Calculated properties

According to r²SCAN+rVV10, Mo2S3Se (Pm, monoclinic) has a calculated bandgap energy of 0.95 eV. Measurements on Mo2S3Se (alloy, P63/mmc) find an optical gap of 1.79 eV (1 layer, photoluminescence).
At the SevenNet-l3i5 (machine-learned potential) level, Ti2WRh3 (P4/mmm) shows a formation enthalpy of -0.52 eV atom⁻¹.
According to LDA, Ni5Sn (Cmmm, orthorhombic) has an electronic DOS in a window of about ±0.2 eV centered on the Fermi energy of 1.431 states/eV per atom and a largest local magnetic moment (spin contribution) of 0.000 μ_B.
According to GGA-PBEsol, hexagonal GaP (+1.5% biaxial strain in the (10-10) plane) has a min. optical phonon freq. at Γ (imag. as negative) of 76.91 cm-1.
According to LDA, RbKSe (F-43m, cubic) has a formation enthalpy of -1.11 eV atom⁻¹.
According to GGA-PBEsol, BaCa (P-3m1, trigonal) has an electronic DOS in a window of about ±0.2 eV centered on the Fermi energy of 1.501 states/eV per atom, an orientationally averaged unscreened plasma frequency of 2.664 eV, a basal-plane Drude plasma energy ħω_p of 2.768 eV, a Drude plasma frequency for light polarized along c of 2.442 eV, a ρ × λ (directional average) of 22.55 10⁻¹⁶ Ω m² and an ab-plane ρ × λ of 21.94 10⁻¹⁶ Ω m².
According to r²SCAN, Rh4NiPtAl6 (I4/mmm, tetragonal) has a density of 8.665 g/cm³, a mean nearest-neighbour distance of 2.573 Å, a cell length a of 4.217 Å, a lattice parameter c of 17.83 Å, an average distance from Ni to its 8 nearest neighbors of 2.572 Å and an average distance from Pt to its 8 nearest neighbors of 2.572 Å.
At the HSE level, KTlGe2Br6 (R3, rhombohedral) shows a density of 3.655 g/cm³, a mean nearest-neighbour distance of 2.696 Å, a cell length a of 8.068 Å, a lattice parameter c of 20.99 Å and an average distance from the Ge site to its 6 nearest neighbors of 3.021 Å.
According to HSE, TiPdAl (P6_3/mmc, hexagonal) has a bulk modulus K of 149 GPa.
According to MACE-MPA-0 (machine-learned potential), ZrIr2In (P4/mmm, tetragonal) has a bulk modulus K of 197 GPa.
According to BEEF-vdW, laitakarite (Bi4Se2S) (at 3 GPa) has a V/N of 29.5 Å³ per atom.
According to r²SCAN, CuSbTe (Pnma, orthorhombic) has a density of 6.088 g/cm³, a mean nearest-neighbour distance of 2.557 Å, a cell length a of 12.94 Å, a unit-cell edge length b of 4.335 Å, a lattice parameter c of 6.087 Å and an average distance from the Te site to its 4 nearest neighbors of 2.632 Å.